First-principles data

crystal  symmetry  case  theory  remark  result  experiment
C6Si4TaTi  No. 156  -  PBEsol  -  lowest zone-center optical phonon frequency (negative if imaginary) 54.19 1/cm  -
fluorite CaF2  -  +1.5% uniaxial strain along [110]  CAM-B3LYP  -  calculated electronic band gap 12.5 eV  unstrained CaF2 (fluorite, Fm-3m): band gap 12.0 eV
FePd2Cu  P4/mmm  +1.5% uniaxial strain along [001], other dimensions held  MACE-MPA-0 (machine-learned potential)  without LO-TO splitting  highest Γ-point phonon frequency 214 1/cm  -
As2BaCu4  No. 166  -  AM05  -  average DOS within approximately ±0.2 eV of the Fermi level 0.268 states/eV per atom  -
MoN5Ta2W2  No. 156  +2.4% uniaxial strain along [0001], other dimensions held  PET-OMat-S (machine-learned potential)  -  strain energy Es 10.53 meV atom⁻¹; stress along the uniaxial loading direction (positive for tension) 12.75 GPa  -
AlRhW  No. 151  -  PBEsol  without LO-TO splitting  highest Γ-point phonon frequency 355 1/cm  -
SbTeY2  No. 160  -  vdW-DF-cx  -  average DOS within approximately ±0.2 eV of the Fermi level 0.613 states/eV per atom; Fermi-surface average of vF 3.482 10⁵ m/s  -
AuNi2Zn  No. 119  -  PBEsol  -  incompressibility 186 GPa  -
MoTa3W4  No. 25  -  r2SCAN+rVV10  -  average DOS within approximately ±0.2 eV of the Fermi level 0.771 states/eV per atom  -
AlIn2PSb2  No. 44  -  HSE06  -  cell volume per atom 30 A^3/atom  -
AlMn3V2  No. 65  +1.6% uniaxial strain along [100]  PBEsol  doubtful  magnetic moment per atom 0.3 μB per atom  -
Al2Ca2O5  No. 69  -  SCAN+rVV10  doubtful  directional harmonic mean hole mass ⟨1/mh*⟩⁻¹ 1.267 m₀  -
Al4As4In3P3  No. 160  -  PBEsol  -  lowest zone-center optical phonon frequency (negative if imaginary) 31.42 1/cm  -
MnNi4Pd  No. 216  -  r2SCAN  doubtful  DOS spin polarization near EF -71.07 %; G_Hill 86.03 GPa; E_VRH 222.9 GPa; C11 279.2 GPa; C12 132.5 GPa; C44 95.69 GPa  -
BaCuAuF6  C2  -  SevenNet-0 (machine-learned potential)  -  ΔHf -2.1 eV per atom  -
β-brass (CuZn)  No. 221  -  WC  -  average DOS within approximately ±0.4 eV of the Fermi level 0.233 states/eV per atom  -
HSY  No. 187  -  PBEsol  -  calculated lowest direct band-gap energy E_dir 1.994 eV  -
Cu3Se4Ta  No. 215  -  r2SCAN  -  mass per unit volume 6.551 g/cm³; average nearest-neighbour interatomic distance 2.416 angstrom; lattice parameter a 5.586 angstrom; Ta-site bond length averaged over the 4 nearest neighbours 2.435 angstrom  a = 5.664 Å (powder)
cubic Fe3O4  -  -  SevenNet-0 (machine-learned potential)  -  lowest zone-center optical phonon frequency (negative if imaginary) -427.1 1/cm  -
NbO4Ti  No. 119  -1% uniaxial strain along [001]  r2SCAN  -  average DOS within approximately ±0.2 eV of the Fermi level 0.412 states/eV per atom; DOS spin polarization near EF 74.55 %; highest spin magnetic moment among all atomic sites 0.432 μ_B; strain energy Es 0.415 meV atom⁻¹; stress along the uniaxial loading direction (positive for tension) -1.151 GPa  -
Au3F5HLi3  No. 8  -  SevenNet-l3i5+D3(BJ) (machine-learned potential)  -  incompressibility 65 GPa  -
Au2InTi3  No. 123  -  PBEsol  -  average DOS within approximately ±0.4 eV of the Fermi level 1.126 states/eV per atom; highest spin magnetic moment among all atomic sites 0.000 μ_B  -
GeSb2Te4  No. 160  +1% biaxial strain in the (0001) plane  rev-vdW-DF2  -  strain energy Es 1.357 meV atom⁻¹; half-trace of the in-plane stress tensor (compression negative) 0.693 GPa  -
GePt3Si2TiZr2  No. 44  +1.5% shear strain between [010] and [001]  PBEsol  -  strain energy Es 1.036 meV atom⁻¹; tangential stress 1.218 GPa  -
GeSi8C  R3m  at 8 GPa  MACE-MPA-0 (machine-learned potential)  -  lowest zone-center optical phonon frequency (negative if imaginary) 60.25 1/cm  -
Pt3S  Cmcm  -  HSE06  -  calculated electronic band gap 0.0 eV  -
BaCaO3Pt  No. 12  -  HSE06  -  mass per unit volume 7.575 g/cm³; average nearest-neighbour interatomic distance 2.160 angstrom; lattice parameter a 13.19 angstrom; unit cell dimension b 3.959 angstrom; lattice constant c 7.340 angstrom; cell angle beta (conventional cell) 105.8 °  -
AuCaCuGe2  No. 119  -  r2SCAN  -  ΔHf -0.4 eV per atom  -
Ta2V  No. 164  on the lattice of VMo2  optB88-vdW  -  average DOS within approximately ±0.2 eV of the Fermi level 1.411 states/eV per atom; Fermi-surface average of vF 3.421 10⁵ m/s  -
STeTi  No. 187  at 1.5 GPa  rVV10  -  average DOS within approximately ±0.2 eV of the Fermi level 0.819 states/eV per atom; DOS spin polarization near EF 23.44 %; highest spin magnetic moment among all atomic sites 0.161 μ_B  -
Ge2I6Mg  No. 12  -  rVV10  -  lowest zone-center optical phonon frequency (negative if imaginary) 36.08 1/cm  -
AlInS2  No. 9  -  B1WC  -  calculated electronic band gap 1.6 eV  -